r2SCAN predicts that LaSO (Cmce) (under uniaxial strain of +1.5% in the [100] direction) (remark: without LO-TO splitting) has a highest Γ-point phonon frequency of 503 1/cm. Experimentally, unstrained LaSO (Cmce) has a highest zone-centre phonon of 498 cm⁻¹ (powder, Raman).
LDA gives MoSeTe (P-6m2) (remark: without LO-TO splitting) a highest Γ-point phonon frequency of 343 1/cm.
PET-OMat-S (machine-learned potential) gives CaBaH4 (Pmn21) (remark: without LO-TO splitting) a highest Γ-point phonon frequency of 1007 1/cm.
PBE gives BeMg2PAs (P3m1) (remark: without LO-TO splitting) a highest Γ-point phonon frequency of 386 1/cm.
SevenNet-l3i5 (machine-learned potential) predicts that Sc5Al2N7 (C2/m) (remark: without LO-TO splitting) has a highest Γ-point phonon frequency of 682 1/cm.
LDA predicts that monoclinic InSe (remark: doubtful: it relaxed to a cell whose proportions differ from the given one's by over 8%; without LO-TO splitting) has a highest Γ-point phonon frequency of 220 1/cm. Measurements on InSe (gamma (layered), R3m) find a highest zone-centre phonon of 227 cm⁻¹ (Raman).
LDA gives a two-dimensional crystal of TiTe2 (remark: without LO-TO splitting) a highest Γ-point phonon frequency of 280 1/cm.
CHGNet 0.3.0 (machine-learned potential) gives half-Heusler BiPtY (remark: without LO-TO splitting) a highest Γ-point phonon frequency of 107 1/cm.
r2SCAN gives B2PN (P-4m2) (remark: without LO-TO splitting) a highest Γ-point phonon frequency of 922 1/cm.
PBE+D3 predicts that rhombohedral Bi2Se3 (R-3m) (remark: without LO-TO splitting) has a highest Γ-point phonon frequency of 179 1/cm. Measurements on it find a highest zone-centre phonon of 173 cm⁻¹ (Raman).
r2SCAN gives fluorite-type CoSi2 (remark: without LO-TO splitting) a highest Γ-point phonon frequency of 350 1/cm.
MACE-MPA-0+D3(BJ) (machine-learned potential) predicts that TiHfS4 (P-3m1) (remark: without LO-TO splitting) has a highest Γ-point phonon frequency of 350 1/cm.
PBE gives antifluorite Rb2S (Fm-3m) (remark: without LO-TO splitting) a highest Γ-point phonon frequency of 134 1/cm.
PET-OMat-S (machine-learned potential) predicts that Ni3AuCu2Sn2 (Pm) (remark: without LO-TO splitting) has a highest Γ-point phonon frequency of 217 1/cm.
PBEsol gives PbCl2-type BaCl2 (remark: without LO-TO splitting) a highest Γ-point phonon frequency of 205 1/cm.
SevenNet-l3i5 (machine-learned potential) gives Sn3N4 (P31c) (remark: without LO-TO splitting) a highest Γ-point phonon frequency of 699 1/cm.
PBEsol gives AgLi5O2S (P4/mmm) (remark: without LO-TO splitting) a highest Γ-point phonon frequency of 607 1/cm.
MACE-MPA-0+D3(BJ) (machine-learned potential) gives ScPb2AsO6 (Imm2) (remark: doubtful; without LO-TO splitting) a highest Γ-point phonon frequency of 730 1/cm.
MACE-MPA-0 (machine-learned potential) gives ZrHfN2 (P4/mmm) (remark: without LO-TO splitting) a highest Γ-point phonon frequency of 455 1/cm.
r2SCAN predicts that CdSnSe2 (P4/mmm) (remark: without LO-TO splitting) has a highest Γ-point phonon frequency of 123 1/cm.
PET-OMat-S (machine-learned potential) gives MoTiSi2 (Pmm2) (remark: without LO-TO splitting) a highest Γ-point phonon frequency of 426 1/cm.
PET-OMat-S (machine-learned potential) predicts that VSiCSn (P3m1) (remark: without LO-TO splitting) has a highest Γ-point phonon frequency of 803 1/cm.
PET-OMat-S (machine-learned potential) predicts that Fe4NbY (F-43m) (remark: without LO-TO splitting) has a highest Γ-point phonon frequency of 316 1/cm.
PBEsol gives MgScSe2I (I-4m2) (+1.5% shear strain between [001] and [100]) (remark: without LO-TO splitting) a highest Γ-point phonon frequency of 295 1/cm.